Simulation summary

When a sheet of Al3BP4 is calculated with PBEsol, the VBM depth below vacuum is 5.36 eV. When an isolated sheet of triclinic Mo3Se2S4 in P1 (2-layer-thick film) is calculated with HSE06@PBE (remark: doubtful), the VBM depth below vacuum is 5.46 eV. We ran PBEsol on orthorhombic tellurium dioxide(010) in P212121 (4.9 Å thin film) and found that its VBM depth below vacuum is 5.65 eV. When a sheet of α-PbO in P4/nmm (4 layers) is calculated with HSE06@PBE, the VBM depth below vacuum is 4.81 eV. We ran PBE+D3 on wurtzite cadmium oxide(11-20) (3.6 Å thin film) and found that its VBM depth below vacuum is 6.01 eV. When rhombohedral GaAlO3(0001) in R-3 (13.3 Å thin film) is calculated with PBE, the VBM depth below vacuum is 6.57 eV. When tetragonal LaBiOSe2(100) in P4/nmm (8.2 Å thin film) is calculated with HSE06@PBE, the VBM depth below vacuum is 5.56 eV. We ran PBE on rhombohedral ordered Cd0.5Zn0.5O(11-20) in R3m (3.4 Å thin film) and found that its VBM depth below vacuum is 5.54 eV. When an isolated sheet of 2H beta-gallium selenide (1 ML) is calculated with optB86b-vdW, the VBM depth below vacuum is 5.94 eV. Experimentally, GaSe (P-6m2) has an ionisation energy of 5.4 eV (ultraviolet photoemission in ultrahigh vacuum). When trigonal lithium niobate(11-20) (5.1 Å thin film) is calculated with r2SCAN, the VBM depth below vacuum is 6.91 eV. When tetragonal ordered Sc0.6In0.4N(110) in I4/mmm (6.8 Å thin film) is calculated with LDA, the VBM depth below vacuum is 4.46 eV. When the (100) surface of β-Ga2O3 in C2/m (17.9 Å film) is calculated with HSE06@PBE, the VBM depth below vacuum is 8.39 eV. When α-cristobalite silica(001) (7.0 Å thin film) is calculated with PBEsol, the VBM depth below vacuum is 8.08 eV. In the lab, SiO2 (amorphous) shows an ionisation energy of 9.4 eV. We ran PBE on rhombohedral InAlPAs(11-20) in R3m (4.1 Å thin film) and found that its VBM depth below vacuum is 5.57 eV. When tetragonal YSc2N3(110) in I4/mmm (6.9 Å thin film) is calculated with PBEsol, the VBM depth below vacuum is 3.21 eV. We ran PBEsol on CuPt-ordered In0.5Ga0.5Sb(11-20) (6.7 Å thin film) and found that its VBM depth below vacuum is 4.62 eV. We ran vdW-DF2 on hexagonal KCaCO3F(11-20) in P-6m2 (5.2 Å thin film) and found that its VBM depth below vacuum is 5.79 eV. When rhombohedral lithium bismuthate(11-20) in R-3c (10.9 Å thin film) is calculated with r2SCAN, the VBM depth below vacuum is 7.69 eV. We ran PBE on the (10-10) surface of In3AlGa2N6 in P31m (15.2 Å film) and found that its VBM depth below vacuum is 5.27 eV. We ran HSE03 on monoclinic Al2InGa3Sb6(010) in Cm (19.7 Å thin film) and found that its VBM depth below vacuum is 4.86 eV. When an isolated sheet of monoclinic arsenic triselenide (1 ML) is calculated with r2SCAN+D3(BJ), the VBM depth below vacuum is 5.69 eV. When a sheet of GaTeCl in Pnnm (1 layer) is calculated with LDA, the VBM depth below vacuum is 6.70 eV. When Y2Si3N4O3 melilite(100) (11.5 Å thin film) is calculated with LAK, the VBM depth below vacuum is 4.72 eV. We ran PBEsol on a (110) film of InP (about 8 Å thick, with N for the outermost P) and found that its VBM depth below vacuum is 4.86 eV. When the (0001) surface of beta-Sn3N4 in P63/m (3.5 Å film) is calculated with PBEsol, the VBM depth below vacuum is 6.11 eV. Experiment gives Sn3N4 (Fd-3m) an ionisation energy of 5.9 eV (film). We ran PBEsol on wurtzite zinc selenide(10-10) in P63mc (13.8 Å thin film) and found that its VBM depth below vacuum is 5.64 eV. In experiments on ZnSe (F-43m), the ionisation energy is 6.82 eV (vacuum-cleaved surface). When the (0001) surface of lonsdaleite (C) in P63/mmc (6.2 Å film, hydrogen-capped) is calculated with LDA, the VBM depth below vacuum is 3.73 eV. When a (110) slab of silver chloride (thickness ~10 Å, Cu replacing the outermost Ag atoms) is calculated with HSE06, the VBM depth below vacuum is 6.87 eV. When an isolated sheet of monoclinic ordered InTe0.5Se0.5 in Cm (1 ML) is calculated with HSE06@PBE, the VBM depth below vacuum is 6.03 eV. When the (11-20) surface of B2NP in R3m (7.2 Å film) is calculated with HSE06@PBE, the VBM depth below vacuum is 5.42 eV. When rhombohedral ordered Cd0.5Zn0.5Se(11-20) in R3m (6.1 Å thin film) is calculated with revPBE, the VBM depth below vacuum is 5.49 eV. When tetragonal Tl2AlInSe4(100) in I-42m (12.0 Å thin film) is calculated with r2SCAN, the VBM depth below vacuum is 6.09 eV.